Simulation summary

Crystal & Symmetry & System & Theory & Computed band gap [eV] & measured \\
\hline
HfPdAu2 & Pmmn & (001) surface, 15.0 Å film & hybrid DFT (HSE06) & 0.0 & - \\
Ta5Co & C2/m & (1 0 0) facet, 19.2 Å slab & HSE12s & 0.0 & - \\
MgSc5Cu4Ni2 & Cm & - & hybrid DFT (HSE06) & 0.0 & - \\
Nb3ZnMgIn & I4/mmm & - & DFT (PBEsol) & 0.0 & - \\
V3Mo2Cr4 & P-3m1 & (10-10) facet, 14.4 Å slab & DFT (PBEsol) & 0.0 & - \\
Ca3AgIn2 & P4/mmm & (1 1 0) facet, 13.1 Å slab & hybrid DFT (HSE06) & 0.0 & - \\
Na2PbGeCl6 & R3 & - & rVV10 & 2.9 & - \\
V3WCr & C2/m & (001) surface, 11.7 Å film & r2SCAN+rVV10 & 0.0 & - \\
Hf2Ru & P4/mmm & - & HSEsol & 0.0 & - \\
Li2IrCl6 & R-3 & - & optPBE-vdW & 0.0 & - \\
IrNi2Sb6 & P-31m & (11-20) facet, 9.9 Å slab & hybrid DFT (HSE06) & 0.0 & - \\
Ca3MgAg2Tl6Al3 & F222 & - & DFT (r2SCAN) & 0.0 & - \\
LiH3S2 & C2/m & - & HSEsol & 5.0 & - \\
Ti3Br2Cl4 & P1 & - & HSE06+D3 & 1.2 & - \\
ordered Mg0.75Cd0.25B2 & P6/mmm & - & hybrid DFT (HSE06) & 0.0 & - \\
Mn3Ge & Fm-3m & - & hybrid DFT (HSE06) & 0.0 & Mn3Ge (phase not stated): band gap = 0 eV (a metal, no gap) \\
BaMgBi2O5 & Immm & - & hybrid DFT (HSE06) & 2.6 & - \\
ordered PbSe0.5Te0.5 & C2/m & (0 1 0) facet, 17.8 Å slab & HISS & 1.4 & bulk PbSe0.5Te0.5 (alloy, Fm-3m): band gap = 0.3 eV (300 K, optical gap) \\
Mn2FeCo & I4/mmm & (1 0 0) facet, 3.4 Å slab & DFT (PBEsol) & 0.0 & - \\
HfZrCSi & - & (110)-oriented film, ≈12-Å-thick layer with the outermost Si substituted by Ge, indices in the ordered crystal's lattice basis & hybrid DFT (HSE06) & 0.0 & - \\
ScS & P6_3/mmc & (10-10) facet, 9.2 Å slab & DFT (PBEsol) & 0.0 & bulk ScS (Fm-3m): band gap = 0 eV (metallic, no gap) \\
AlPSiS & P3m1 & two-dimensional crystal, 1L nanosheet & HSE06+D3 & 2.7 & - \\
ordered Rb0.5Na0.5PbAs & P3m1 & (11-20) facet, 10.7 Å slab & r2SCAN+rVV10 & 0.5 & - \\
BaPdIn & C2/m & (0 0 1) facet, 5.7 Å slab & DFT (PBEsol) & 0.0 & - \\